With LDA+U, we obtain for CuC2N2Se2 (space group P-1) (constrained to the CuC2N2S2 lattice) a net magnetic moment of 0.14 μB per atom.
Calculations on Nb4N3 (space group Cmmm) with DFT (PBEsol) yield a bulk modulus of 304 GPa.
Calculations on intermetallic NiAl3 (space group P-1) with DFT (PBEsol) yield a lattice constant a of 2.767 Å, a lattice constant b of 4.609 Å, a lattice constant c of 4.681 Å, a density of 4.168 g/cm³, a mean distance to the nearest neighbour of 2.557 Å and a mean distance from Ni to its 12 nearest neighbours of 2.675 Å. As measured, NiAl3 (Pnma) has a density of 4 g/cm³.
Calculations on V4ZnAlN2 (space group P-6m2) with DFT-LDA yield a density of states within about 0.2 eV of the Fermi level of 0.624 states/eV per atom.
Calculations on TaWV2S8 (tantalum tungsten vanadium sulfide) (space group Pmm2) with r2SCAN+D3(BJ) yield a volume of 18.1 Å³ per atom.
Calculations on intermetallic Nb11Ru (space group Immm) with WC yield a density of states within about 0.4 eV of the Fermi level of 1.121 states/eV per atom.
Calculations on C49 ZrSi2 with DFT-LDA yield a volume of 16.0 Å³ per atom. In experiments on it, the volume is 16.71 Å³/atom (diffraction).
Calculations on Sc2Se2Te (space group R-3m) with DFT-LDA yield a hole mass (harmonic mean over directions) of 0.233 m_e, a shear modulus (Hill average) of 19.61 GPa, a Young's modulus (Hill average) of 49.77 GPa, an elastic constant C11 of 97.63 GPa and an elastic constant C12 of 25.91 GPa.
With PET-OMat-S (machine-learned potential), we obtain for Ta2NbC3 (space group P4/nmm) a lowest optical phonon at the zone centre (negative if imaginary) of 75.89 cm⁻¹.
Calculations on Pb6Bi3IBr2 (space group C2/m) with r2SCAN meta-GGA yield a volume of 35.9 Å³ per atom.
With DFT (PBEsol), we obtain for WTiV2C4 (tungsten titanium vanadium carbide) (space group Pmm2) a bulk modulus of 300 GPa.
Calculations on intermetallic VGa (space group Cmcm) (biaxial ε∥ = +0.75%, (001) plane) with DFT (PBEsol) (remark: without LO-TO splitting) yield a highest zone-center phonon frequency of 309 cm⁻¹.
With HSE06 hybrid DFT, we obtain for Ba2Br5 (barium bromide) (space group Ibam) (biaxial ε∥ = -0.75%, (001) plane) a volume of 32.9 Å³ per atom.
Calculations on SrCaN4 (strontium calcium nitride) (space group C2) (under uniaxial strain of +2% in the [010] direction, other dimensions fixed) with DFT (PBEsol) yield a density of states within about 0.2 eV of the Fermi level of 0.439 states/eV per atom, an energy relative to the unstrained cell of 1.852 meV/atom and a uniaxial stress, positive in tension of 2.002 GPa.
With PET-OMat-S (machine-learned potential), we obtain for HfNbN2 (hafnium niobium nitride) (space group Pmmn) a lowest optical phonon at the zone centre (negative if imaginary) of -176.3 cm⁻¹.
Calculations on Zn2As2O7 (space group C2/m) (constrained to the Mn2As2O7 lattice) with GW (G0W0 from r2SCAN) yield a calculated band gap of 4.43 eV.